CeRu2Si2 (space group No. 139) by OFR2 -> formation enthalpy -0.8 eV/atom
pyrite-type nickel disulphide by r2SCAN+D3 (remark: in its own antiferromagnetic order) -> net spin moment 0.0 Bohr magnetons per atom
α-anhydrous cadmium sulfate by r2SCAN0 -> formation enthalpy -1.6 eV/atom; vs observed: formation enthalpy -933.2 kJ/mol (powder, standard thermochemical table)
CsTa3O6(SeO3)2 (space group No. 164) by r2SCAN meta-GGA -> cell parameter a 5.549 Å, lattice parameter c 10.662 Å; vs observed: a = 5.515, c = 10.571 Å (293 K, diffraction)
rhombohedral tetracesium lead hexabromide by rev-vdW-DF2 (remark: without LO-TO splitting) -> maximum zone-center phonon frequency (no LO-TO splitting) 121 cm-1; vs observed: Cs4PbBr6 (R-3c): highest zone-centre phonon 126 cm⁻¹ (film, Raman spectroscopy)
γ-copper monoiodide (space group No. 216) by PET-OMat (a learned potential that was trained on PBE), at its own relaxed structure and not DFT's -> V/N 28 Å³ per atom; vs observed: volume 27.74 Å³/atom (diffraction)
Ba2InSbSe5 (space group No. 36), geometry from r2SCAN plus rVV10 nonlocal correlation by HSE06 hybrid DFT -> theoretical E_g (direct) 2.03 eV
KV2O4(IO3)3 (space group No. 46) by vdW-DF3-opt2 -> formation enthalpy -1.3 eV/atom
PrNi5 (space group P6/mmm) by vdW-DF2 -> longitudinal acoustic velocity (v_L) 4.76 km/s, transverse sound speed c_T 2.45 km/s, Debye temperature θ_D 326 K; vs observed: Debye temperature 230 K (hexagonal)
CuMnO2 (space group No. 12) by DFT (PBEsol) -> m_spin(Mn) 3.04 Bohr magnetons; vs observed: ordered moment 3.03 μB (for Mn, roughly, at 4 K, by neutron diffraction, on a powder)
rock-salt sodium fluoride (space group No. 225) by r2SCAN+D4 -> longitudinal acoustic velocity (v_L) 5.97 km/s, transverse sound speed c_T 3.53 km/s, Debye temperature θ_D 504 K; vs observed: longitudinal speed of sound 5.67 km/s (298 K), transverse speed of sound 3.33 km/s (isotropic speed), Debye temperature 492 K (from elastic constants at 4.2 K)
potassium hexaboride (space group No. 221) by r2SCAN meta-GGA -> cohesive energy E_coh 5.49 eV/atom